We ran HSE12s on ZnAgCuSiS₄ (Pc) and found that its theoretical band gap is 2.8 eV.
When GaInSr₂O₅ (Ima2) is calculated with B3LYP, the theoretical band gap is 3.4 eV.
We ran PBEsol on the (112̄0) PdBaP surface (P6₃/mmc) (6.2 Å thick film) and found that its density of states within about 0.2 eV of the Fermi level is 0.947 states/eV per atom.
When neutral antisite Ag on the Au sublattice in Ag₂AuMg₃ (P3̄m1) (calculated in a cell of 36 atoms) is calculated with HSE06 (remark: doubtful), the density of states within about 0.4 eV of the Fermi level is 0.233 states/eV per atom.
When InAlBaPo₄ (I222) is calculated with LDA (remark: doubtful: the gap is so narrow that the bands may be inverted), the electron effective mass is 0.18 electron masses.
When MoTaZr₂C₄ (P2/m) is calculated with rMS-RPBEl, the density of states within about 0.4 eV of the Fermi level is 0.321 states/eV per atom.
When a neutral Ba interstitial in Ba3Cr2S6 (R-3c) (44-atom cell, from the pure elements) is calculated with AM05 (remark: not the ground state; doubtful: it includes the strain energy of another functional's geometry), the formation energy is -0.1 eV.
We ran PBEsol on neutral antisite Pt on the Fe sublattice (site 2 of 2) in PtFe₂ (Pnma) (calculated in a cell of 24 atoms) and found that its density of states within about 0.4 eV of the Fermi level is 1.016 states/eV per atom, its spin polarisation near the Fermi level is -27.89 %, its net spin moment of the cell is 43.4 μB and its largest spin moment on one atom is 2.789 μB.
We ran r2SCAN+rVV10 on a substitutional Au impurity at the Rh site in PtRh₂Zr₅ (Fmmm) (1/8 substitution) (remark: doubtful: it includes the strain energy of another functional's geometry) and found that its substitution energy is 0.6 eV.
We ran PBEsol on Li3CuCl4 (R3m) and found that its bulk modulus is 32 GPa.
When a substitutional Br impurity at the Ru site in B20 RuSi (1/16 substitution) is calculated with HSE06, the theoretical widest gap near the Fermi level is 0.352 eV and the theoretical gap between filled and empty levels is 0.000 eV. In experiments on undoped RuSi (P213), the band gap is 0.26 eV (electrical transport).
We ran BEEF-vdW on Rh₆MnTa (P4/mmm) and found that its volume is 15 Å³ per atom.
When TiTa₂Si₂C₅ (P3m1) is calculated with HSE06, the density of states within about 0.4 eV of the Fermi level is 0.207 states/eV per atom.
We ran HSE06 on the (110) Pb₂SSe surface (P4/nmm) (12.3 Å thick film) and found that its theoretical smallest direct gap is 1.904 eV. In the lab, bulk PbS0.5Se0.5 (alloy, Fm-3m) shows a band gap of 0.33 eV (300 K).
We ran PBEsol on Mg2CdZnTe4 (R3m) and found that its elastic constant C13 is 27.20 GPa, its elastic constant C33 is 69.48 GPa, its elastic constant C44 is 11.62 GPa, its Poisson's ratio (Hill average) is 0.343, its longitudinal speed of sound in a polycrystal is 3.515 km/s and its transverse speed of sound in a polycrystal is 1.719 km/s.
We ran HSE12s on the (112̄0) AlGa₄N₂P₃ surface (R3m) (7.2 Å thick film) (remark: doubtful: this k-mesh is coarse for a metal) and found that its ionization energy is 5.9 eV.
When the (010) VTi₂N₃ surface (P2₁/m) (5.9 Å thick film) is calculated with r2SCAN (remark: doubtful: it includes the strain energy of another functional's geometry), the surface energy is 2.8 J/m².
When CuTa₈N₉ (R3m) (middle one of the dopant pairs) is calculated with r2SCAN, the density of states within about 0.4 eV of the Fermi level is 0.257 states/eV per atom and the interaction energy of the pair (negative for attraction) is 0.386 eV.
When a substitutional Ga impurity at the Sn site (next to 2 Au, 3 Cu and 6 U) in Sn₂AuCuU₂ (P6̄m2) (25% Ga substitution) is calculated with PBEsol, the density of states within about 0.4 eV of the Fermi level is 1.458 states/eV per atom, the spin polarisation near the Fermi level is 37.36 %, the net spin moment of the cell is 9.919 μB and the largest spin moment on one atom is 1.800 μB.
We ran MACE-MPA-0 (machine-learned potential) on a neutral C interstitial defect in PtRu₂Ta (P4/mmm) (32-atom supercell, referenced to the pure elements) and found that its formation energy is 1.2 eV.
We ran PBEsol+DMFT on a neutral Mn vacancy in YMnSi (Pnma) (24-atom cell) and found that its largest lasting moment of a d shell in the paramagnet is 3.348 μB and its largest instantaneous moment of a d shell is 3.536 μB.
We ran r2SCAN on a neutral N vacancy (site 3 of 5) in Zr5V2C2N5 (P1) (28-atom cell, from the pure elements) (remark: doubtful: the cells may differ in a second way, such as a distortion that only some of them made, so their differences needn't come from the stated change) and found that its formation energy is 3.6 eV.
We ran LDA on SnGeS2SeTe (P1) (remark: doubtful: it includes the strain energy of another functional's geometry) and found that its formation energy is -0.2 eV per atom.
We ran HSE06 on KCsTeCl₄I₂ (I4̄m2) (remark: doubtful: it includes the strain energy of another functional's geometry) and found that its energy of mixing from Cs2TeCl4I2 and K2TeCl4I2 in the I4/mmm structure is 2.923 meV/atom.
When PbAt₂ (P6₃mc) is calculated with HISS+SOC, the theoretical band gap is 0.8 eV.
We ran PBEsol on a neutral vacancy on the Cu sublattice in CuIrB (Fdd2) (calculated in a cell of 24 atoms) and found that its mean outward shift of the defect site's first shell of neighbours is 0.000 Å and its largest shift of a host atom is 0.057 Å.
When a neutral vacancy on the Cr sublattice in CrMoC (P3m1) (calculated in a cell of 27 atoms) is calculated with HSE06, the density of states within about 0.4 eV of the Fermi level is 0.449 states/eV per atom.
When ZnGa2Se3Te (C2) is calculated with HSE06, the theoretical band gap is 1.9 eV.
We ran rev-vdW-DF2 on Zr₇LaSi₄ (C2) (middle one of the dopant pairs) and found that its density of states within about 0.4 eV of the Fermi level is 0.701 states/eV per atom.
We ran HSE06 on a substitutional O impurity at the N site in Ni₂CoMgN (P2/m) (1/6 substitution) (remark: doubtful: the cells may be in different spin or electronic states, so their differences needn't come from the stated change) and found that its density of states within about 0.4 eV of the Fermi level is 0.138 states/eV per atom, its spin polarisation near the Fermi level is -19.45 %, its net spin moment of the cell is 11.82 μB and its largest spin moment on one atom is 1.850 μB.
We ran LDA on MgHg2S3 (Cmc21) and found that its formation energy is -0.7 eV per atom.
We ran HSE06 on As substituting for O in CdO (Fm-3m) (6.25% As) and found that its density of states within about 0.4 eV of the Fermi level is 0.216 states/eV per atom.